Calculated properties

compound & symmetry & system & functional & remark & result & measured \\
\hline
tetragonal Al1 As5 Ga4 & I$\bar{4}$ & neutral As-site vacancy (next to 1 Al and 3 Ga), relative to the pure elements, supercell of 30 atoms & DFT-PBE & - & formation energy 3.33 eV & - \\
monoclinic Ge1 O8 Si3 & C2 & substitutional B on the Si site (site 1 of 2), 1 out of 12 & DFT-r2SCAN & - & net spin moment of the cell 1 μB; largest spin moment on one atom 0.268 μB & - \\
pyrite-type silicon diphosphide & - & (0 0 1) facet, slab thickness = 11.4 Å & PET-OMat-S (machine-learned potential) & - & surface energy 0.49 J/m² & - \\
L12 CuPt$_{3}$ & Pm$\bar{3}$m & neutral antisite Cu on the Pt sublattice, 32-atom simulation cell, Pt-rich chemical potentials & DFT-PBE & - & formation energy 0.61 eV & - \\
α-titanium & - & - & EAM (force field) & - & volume 17.7 Å³ per atom & volume = 17.66 Å³/atom (diffraction) \\
α-tin monoxide & - & ultrathin sheet, 3-layer slab & DFT (LDA) & - & computed band gap 0.50 eV & SnO (P4/nmm): optical gap = 4.2 eV (nanostructure, 1 layer, electron energy-loss onset) \\
Al4PAsSb2 & Cm & (010) surface, 4.1 Å film & DFT-r2SCAN & - & surface energy 0.55 J/m² & - \\
In3P2Sb & I-4m2 & (100) surface, 4.3 Å film & HSE06+D3(BJ) & - & computed band gap 1.79 eV & - \\
orthorhombic Ge1 Si1 Ta1 Ti1 & Pmn2$_{1}$ & - & revPBE & - & computed band gap 0.00 eV & - \\
B2 ScAg & Pm$\bar{3}$m & (1 1 0) facet, slab thickness = 7.2 Å & PW91 & - & work function 3.54 eV & - \\
A15 Ti$_{3}$Ir & Pm$\bar{3}$n & substitutional Co on the Ir site, 1 out of 8 & LAK & doubtful: it includes the strain energy of another functional's geometry & substitution energy 2.84 eV & - \\
orthorhombic Ge2 Si2 Ta1 Ti1 & F222 & (1 1 0) facet, slab thickness = 4.2 Å & DFT-r2SCAN & - & surface energy 1.29 J/m² & - \\
CrF3 & R-3c & (10-10) surface, 5.7 Å film & PET-OMat-S (machine-learned potential) & - & surface energy 1.11 J/m² & - \\
trigonal Mo1 S1 Se3 W1 & P3m1 & at a (0001) biaxial strain of -2% & GFN1-xTB (tight binding) & - & computed widest gap near the Fermi level 1.213 eV; computed gap between filled and empty levels 1.213 eV & - \\
iron diantimonide (FeSb$_{2}$) & - & thin film exposing the (010) face, thickness ≈ 10 Å, P substituted for the outermost Sb & revPBE & - & work function 4.45 eV & - \\
NbMo3S7Se & P3m1 & - & PBE+D3(BJ) & - & lattice constant a 3.202 Å; lattice constant c 24.09 Å & - \\